DFT results

Crystal, Symmetry, Case, Functional, Remark, Result, observed
CoNi3GeSi3, "Pm, #6", +4.5% shear strain between [100] and [010], MACE-MPA-0 (machine-learned potential), -, energy relative to the unstrained cell 9.528 meV/atom; shear stress 5.487 GPa, -
PbGeO2, "Cmc21, #36", -, DFT-PBEsol, doubtful, hole mass (harmonic mean over directions) 2.048 m_e, -
Zn2PCl, -, nanosheet, PBE0@PBE, doubtful, ionization energy 5.05 eV, -
YZr2Ni3Al3, "Amm2, #38", -, DFT-PBE, -, lattice constant a 3.542 Å; lattice constant b 12.16 Å; lattice constant c 7.011 Å; density 5.813 g/cm³; mean distance to the nearest neighbour 2.582 Å, -
1T-HfSe2, P-3m1, -0.8% uniaxial strain along [11-20], PET-MAD-S 1.6+D3(BJ) (machine-learned potential), -, volume 25.0 Å³/atom, -
NbCrN2, "P-6m2, #187", -, DFT-PBEsol, -, net moment 0.10 μB/atom, -
hexagonal zinc telluride, "P63mc, #186", -, DFT-PBEsol, -, lattice constant a 4.280 Å; lattice constant c 7.046 Å; density 5.732 g/cm³; mean distance to the nearest neighbour 2.627 Å, "a = 4.31, c = 7.09 Å (wurtzite, 298 K); ZnTe (zincblende, F-43m): density = 5.65 g/cm³ (300 K)"
fluorite-type PtGa2, -, on the lattice of PtAl2, DFT (LDA), -, density of states within about 0.2 eV of the Fermi level 0.373 states/eV per atom; mean Fermi velocity 10.72 10⁵ m/s; shear modulus (Hill average) 22.04 GPa; Young's modulus (Hill average) 62.91 GPa; elastic constant C11 163.4 GPa; elastic constant C12 133.5 GPa, -
germanium(IV) selenide (GeSe2), "P-3m1, #164", -, vdW-DF-cx, -, elastic constant C13 32.49 GPa; elastic constant C33 35.33 GPa; elastic constant C44 13.90 GPa; Poisson's ratio (Hill average) 0.301, -
matlockite-type PbFBr, -, -, HSE06@PBE, -, computed smallest direct gap 3.434 eV, -
HfSn3O8, C2/m, +1.6% biaxial strain in the (001) plane, DFT-PBEsol, -, volume 12.4 Å³/atom, -
beta-nickel monoaluminide, -, -, DFT-PBE, -, density of states within about 0.2 eV of the Fermi level 0.426 states/eV per atom; mean Fermi velocity 7.014 10⁵ m/s, -
GaAlN2, "P3m1, #156", -, DFT-PBEsol, -, lattice constant a 3.146 Å; lattice constant c 5.096 Å; density 4.742 g/cm³; mean distance to the nearest neighbour 1.909 Å; shortest distance from N to its first shell of neighbours 1.898 Å; longest distance from N to its first shell of neighbours 1.960 Å, -
ZrTaC2, P4/mmm, -0.8% biaxial strain in the (001) plane, PET-MAD-S 1.6 (machine-learned potential), -, volume 11.9 Å³/atom, -
Ti3Al5, "P4/mmm, #123", -, DFT-PBE, -, density of states within about 0.2 eV of the Fermi level 0.673 states/eV per atom, -
Ag5CuSn2, "Pmm2, #25", -, PW91, -, elastic Debye temperature 204.2 K, -
cadmium monosulfide (CdS), "P63mc, #186", on the lattice of CdSe, SevenNet-0+D3(BJ) (machine-learned potential), -, shear modulus (Hill average) 17.34 GPa; Young's modulus (Hill average) 43.59 GPa; elastic constant C11 54.70 GPa; elastic constant C12 20.89 GPa; elastic constant C13 14.52 GPa; elastic constant C33 59.65 GPa, "unstrained CdS (P63mc): C11 = 85.8 GPa; unstrained CdS (hexagonal, P63mc): shear modulus = 15 GPa (293 K, polycrystal average from single-crystal data), Young's modulus = 42 GPa (293 K, polycrystal average from single-crystal data), C13 = 47.9 GPa (single crystal, 293 K, ultrasonic), C33 = 93.6 GPa (single crystal, constant electric field); unstrained CdS (wurtzite, P63mc): C12 = 58.1 GPa (300 K)"
Ca2TiPbO6, "P4/mmm, #123", -, PBEsol0, -, computed smallest direct gap 3.658 eV, -
rhombohedral barium metatitanate, -, +3% biaxial strain in the (0001) plane, DFT-PBE, doubtful, energy relative to the unstrained cell 18.06 meV/atom, -
ScLa2AlO6, "R3, #146", -, DFT-PBE, -, volume 13.6 Å³/atom, -
bcc Fe, Im-3m, +1.5% uniaxial strain along [110], DFT-PBEsol, -, net moment 2.15 μB/atom, unstrained Fe (Im-3m): saturation moment per atom = 2.22 μB (bulk)
hexagonal germanium(IV) oxide, -, +0.75% uniaxial strain along [1-100], rigid-ion Morse (force field), -, "energy relative to the unstrained cell 0.119 meV/atom; uniaxial stress, positive in tension 0.316 GPa", -
alpha′-Ag3In, -, -, DFT-PBEsol, without LO-TO splitting, top optical phonon 157 cm-1, -
PbSb2O6, P-31m, +1.6% biaxial strain in the (10-10) plane, rev-vdW-DF2, -, volume 15.9 Å³/atom, unstrained PbSb2O6 (P-31m): volume = 14.54 Å³/atom (diffraction)